{"compound": "K2NiF4-type Rb2MgF4", "space_group": "I4/mmm", "method": "HSE06", "calculated band-gap energy [eV]": 8.45}
{"compound": "Al2 Mg1 S4", "space_group": "Pc, no. 7", "method": "r²SCAN+rVV10", "calculated band-gap energy [eV]": 4.40, "expt.": "Al2 Mg1 S4 (Pnma): band gap = 4.14 eV (single crystal, 300 K, optical energy gap)"}